Ti5Te8 [C2/m], neutral tellurium-site vacancy (site 2 of 3), calculated in a cell of 26 atoms
functional: r²SCAN
average outward breathing displacement of the defect's nearest neighbours: 0.429 angstrom
maximum host-atom displacement: 0.507 angstrom

Ru4Pt [P63/mmc], (10-10) surface, 7.0 Å film
functional: PBEsol
WF: 5.14 eV

Pt3Sn [P63/mmc], (10-10) surface, 9.8 Å film
functional: MS-PBEl
WF: 4.59 eV

YPd4Ga8 [I4/mmm], tin-on-gallium substitution (14-fold site), x_Sn = 12.5%
functional: optB88-vdW
N(E) within ~0.4 eV of E_F: 0.356 states/eV per atom

Ca2Y4Ag3 [Amm2]
functional: HSE06
remark: doubtful: it includes the strain energy of another functional's geometry
ΔE_f: -0.13 eV per atom

CrAu8 [I4/mmm]
functional: PET-OMat-S (machine-learned potential)
lowest optical-branch frequency at the BZ center (negative for an imaginary mode): 57.36 1/cm

TiPtAuCu [I-4m2], neutral gold-site vacancy, calculated in a cell of 32 atoms
functional: LDA
N(E) within ~0.4 eV of E_F: 0.696 states/eV per atom

ordered Cs0.4Li0.6I(010) slab [C2/m], film 7.0 angstroms in thickness
functional: HSE06
surface energy: 0.12 J/m^2

Rh2Ni3(001) slab [Immm], film 12.8 angstroms in thickness
functional: PBEsol+DMFT
largest persistent d-electron local moment in the paramagnet: 0.582 μB
maximum instantaneous local moment of a d shell: 1.264 μB
quasiparticle mass enhancement: 1.889

Ti7TaC4 [R3m], zirconium-on-tantalum substitution, 1 in every 4 substituted
functional: r²SCAN
a-axis lattice constant: 6.135 angstrom
cell length c: 14.96 angstrom
average distance from the dopant site to its 3 nearest neighbors: 2.246 angstrom
volume change per atom: 0.903 %

ZrCo2P2, (100)-cut slab, slab thickness of about 7 Å, surface indexed in the ordered cell
functional: PBEsol
net spin moment: 0.00 μB/atom

FeCoPt4Ni4(110) slab [P4mm], film 7.5 angstroms in thickness
functional: HSE06
WF: 4.67 eV

Ti2Ta2Zn(010) slab [Fmmm], film 8.7 angstroms in thickness
functional: HSE06
theoretical energy gap: 0.00 eV

YBr3 [R-3], 2D form, 3-layer
functional: LDA
electron affinity: 3.77 eV

A15 Cr3Si
functional: MACE-MPA-0 (machine-learned potential)
average volume per atom: 11.4 Å³/atom
measured: volume = 11.81 Å³/atom (diffraction)

YPtGa4(110) slab [Cmcm], film 12.2 angstroms in thickness
functional: HSE06
remark: doubtful: it includes the strain energy of another functional's geometry
surface energy: 1.25 J/m^2

Pd2Au3In8 [Cmmm]
functional: PET-OMat-S (machine-learned potential)
Voigt–Reuss–Hill shear modulus: 17.23 GPa
isotropic Young's modulus in the Voigt–Reuss–Hill (VRH) scheme: 47.68 GPa
Hill-averaged Poisson ratio: 0.384
longitudinal wave speed c_L in a polycrystal: 3.067 km s⁻¹
transverse sound velocity v_t of the polycrystalline aggregate: 1.333 km s⁻¹
Θ_D (elastic): 158.3 K

ordered Hg0.25Zn0.75Te [Pmm2], arsenic-on-tellurium substitution (next to 2 Hg and 2 Zn), 1 in every 16 substituted
functional: r²SCAN
remark: doubtful
substitution energy E_sub: 0.98 eV

L21-TiNi2Al
functional: MS-B86bl
R at 589 nm: 47.10 %
refractive index n (λ = 589 nm): 3.993
Im(ñ) at 589 nm: 2.294
refractive index n (λ = 193 nm): 1.525
Im(ñ) at 193 nm: 1.899

FrAgF5 [C2/m]
functional: r²SCAN
ΔE_f: -1.68 eV per atom

MnAuAg [I4mm]
functional: PBEsol
lowest optical-branch frequency at the BZ center (negative for an imaginary mode): 133.2 1/cm

Sc3InO [R-3m], phosphorus-on-oxygen substitution, 1 in every 7 substituted
functional: optPBE-vdW
remark: doubtful: it includes the strain energy of another functional's geometry
substitution energy E_sub: 4.29 eV

WFeCo2 [P4/mmm]
functional: optB88-vdW
N(E) within ~0.4 eV of E_F: 0.967 states/eV per atom

GeO [Pca21], sheet, 1 layer
functional: r2SCAN+rVV10
CBM effective mass: 0.95 mₑ